Simulation summary

1. Ni3TeO6 [#146]: PBE0 maximum local spin moment 1.717 μ_B [measured: ordered moment 1.93 μB (for Ni, taken as equal on the three Ni sites, at 1.5 K, by neutron diffraction, on a powder)]
2. NiRhMn2As2 [#6]: PBE maximum local spin moment 3.430 μ_B
3. tapiolite-(Mn) (Ta2MnO6): PW91+U maximum local spin moment 4.470 μ_B
4. MnFeF4 [#65]: PBE maximum local spin moment 4.140 μ_B
5. Ag2Mn2Ge2O7 [Ama2]: PBE+U maximum local spin moment 4.580 μ_B
6. M'-type TaGdO4, biaxial ε∥ = +3%, (001) plane: PBEsol maximum local spin moment 6.786 μ_B, ΔE vs. the undeformed cell 16.30 meV atom⁻¹, average in-plane stress (tensile positive) 6.860 GPa
7. Fe4O3F5 [#38], -0.75% strain applied along the [010] axis: PBE maximum local spin moment 3.537 μ_B, ΔE vs. the undeformed cell 0.430 meV atom⁻¹, uniaxial stress (tension positive) -1.229 GPa
8. cubic MoNiSr2O6: LDA maximum local spin moment 1.551 μ_B [measured: MoNiSr2O6 (I4/m): ordered moment 1.92 μB (for Ni, 2 K, neutron powder diffraction)]
9. FeBa2As2O8 [#12]: r2SCAN maximum local spin moment 3.660 μ_B
10. Cr2VSrO7 [#59]: PBE+U maximum local spin moment 2.120 μ_B
11. Ga2FeMn5O12 [#8]: PBE+U maximum local spin moment 3.950 μ_B
12. sarcopside-type Ni3P2O8 [P21/c], at 6 GPa: LDA+U maximum local spin moment 1.722 μ_B
13. Bi2FeAlO6 [R3]: PBEsol0 (remark: not the ground state) maximum local spin moment 4.191 μ_B
14. CrF3 [#167]: LDA maximum local spin moment 2.971 μ_B [measured: ordered moment 3 μB (for Cr, 4.2 K)]
15. NiBe3CsF9 [#188]: r2SCAN maximum local spin moment 1.790 μ_B
16. CaCr3Co4O12 [Im-3]: PBE+U maximum local spin moment 3.010 μ_B
17. FeLi2S3 [#12]: HSE06 maximum local spin moment 2.327 μ_B
18. V2CoNaO6 [#12]: PBE+U maximum local spin moment 1.020 μ_B
19. RuTiZrSr3O9 [#156], -2.4% strain applied along the [0001] axis: LDA+U maximum local spin moment 1.330 μ_B
20. Co3CdO4 [#156]: r2SCAN maximum local spin moment 2.463 μ_B
21. CrHfMn2O6 [#25]: PBE+U maximum local spin moment 4.610 μ_B
22. Rb6CoGe2O8 [P-1]: r2SCAN maximum local spin moment 2.620 μ_B
23. VAg3Li4O6 [#146]: r2SCAN maximum local spin moment 0.000 μ_B
24. CdCl2-type NiCl2, biaxial ε∥ = -1%, (0001) plane: LDA maximum local spin moment 1.349 μ_B, ΔE vs. the undeformed cell 1.630 meV atom⁻¹, average in-plane stress (tensile positive) -1.465 GPa [measured: unstrained NiCl2 (R-3m): ordered moment 2.11 μB (for Ni)]
25. VO2 [P42nm]: PBEsol+U (remark: not the ground state; doubtful: the cell isn't fully relaxed) maximum local spin moment 0.993 μ_B
26. VCl2I2 [#65], fixed TaCl2I2 cell: rev-vdW-DF2 maximum local spin moment 1.089 μ_B
27. CdHgMn2S4 [P3m1], on the lattice of CdHgZn2S4: r2SCAN maximum local spin moment 4.245 μ_B
28. LiMnF3 [P6322]: WC (remark: not the ground state) maximum local spin moment 4.497 μ_B
29. ReTi2WS8 [#187]: r2SCAN maximum local spin moment 0.559 μ_B
30. Ti2WHfO8 [#35]: HSE06 maximum local spin moment 0.487 μ_B
31. NbVAs2Cl2 [#10]: HSE06 maximum local spin moment 2.072 μ_B
32. TaVO4 [#4]: PBE (remark: doubtful) maximum local spin moment 1.787 μ_B